DFT results

formula; symmetry; system; measured; method; remark; result
AlBi₂MnO₆; P4/mmm, #123; at 8 GPa; -; r²SCAN; -; "density of states within about 0.2 eV of the Fermi level 0.106 states/eV per atom; spin polarisation near the Fermi level 39.31 %; largest spin moment on one atom 3.498 μB"
ordered W₀.₅Mo₀.₅O₃; P2₁/m, #11; P21/m order with 33% unlike pairs; -; GGA-PBE; doubtful: it includes the strain energy of another functional's geometry; formation energy -2.01 eV per atom
ordered Mg₀.₅Zn₀.₅O; Pmc2₁, #26; -; Mg0.5Zn0.5O (alloy): band gap = 4.5 eV (film, metastable solid solution); PBE0@PBE; -; calculated band gap 4.47 eV
Al₂Ga₃InN₆; Cm, #8; +2% biaxial strain in the (001) plane, other dimensions held; -; GGA-PBE; -; "mean distance to the nearest neighbour 1.964 Å; shortest distance from Ga to its first shell of neighbours 1.955 Å; longest distance from Ga to its first shell of neighbours 2.055 Å"
HfO₆Pb₂Sn; P4/mmm, #123; -; -; GGA-PBEsol; -; electron effective mass 0.28 electron masses
Ga₇P₈Y; P3m1, #156; -; -; MACE-MPA-0 (machine-learned potential); -; volume 22.1 Å³ per atom
HfZrO4; C2/m; +1% biaxial strain in the (010) plane; -; HSE06@PBE; -; calculated smallest direct gap 5.433 eV
low quartz (silicon dioxide); -; +0.8% biaxial strain in the (0001) plane; unstrained SiO2 (P3121): volume = 12.56 Å³/atom (diffraction); GGA-PBEsol; -; volume 12.2 Å³ per atom